DFT results

BaSr₂ZnSi₂O₈ (space group P3̄m1), ε_biax = -2.25% in the (112̄0) plane by HSE => calculated energy gap 6.55 eV
NbTa₂Ru₃ (space group Cmmm) by DFT-LDA (remark: doubtful: it includes the strain energy of another functional's geometry) => ΔEf -0.15 eV per atom
CsKFeGeTe4 (space group I222) by DFT-LDA => cell volume per atom 31.7 Å³/atom
BaAl (space group Cmcm) by MS1 (remark: doubtful: it relaxed to a cell whose proportions differ from the given one's by over 8%) => density of states within about 0.2 eV of the Fermi energy 1.068 states/eV per atom, Fermi-surface average of vF 2.335 10⁵ m/s
MnCr₂Se₄ (space group P1̄), ε_biax = -2% in the (001) plane by HISS (remark: doubtful) => maximum spin magnetic moment on a single atom 4.600 μB, total energy per atom referenced to zero strain 7.766 meV atom⁻¹, average in-plane normal stress (+ tensile, − compressive) -3.046 GPa
Ti₆Ga₂C (space group P6̄2m) by HSE => ΔEf -0.50 eV per atom
KRbMg3GeP4 (space group P2) by r²SCAN => calculated minimum direct energy gap 1.632 eV
HfNi₂Si₂ (space group I4/mmm), external pressure of 10 GPa by r²SCAN (remark: without LO-TO splitting) => ω_max(Γ) 560 cm⁻¹
YScPdPt (space group Amm2) by GGA-PBEsol => ΔEf -1.02 eV per atom
Mn₂FeSi (space group F4̄3m) by DFT-LDA (remark: not the ground state; doubtful) => net magnetization 0.51 μB per atom
pyrite-type magnesium peroxide, ε_[001] = +1.5%, uniaxial by AM05 => calculated energy gap 3.88 eV; vs experiment: MgO2 (Pa-3): optical gap 4.41 eV (nanostructure, UV-Vis absorption)
Ca₃AlN (space group Pm3̄m), same cell size and shape as Ca₃GaN by GGA-PBEsol => calculated energy gap 0.00 eV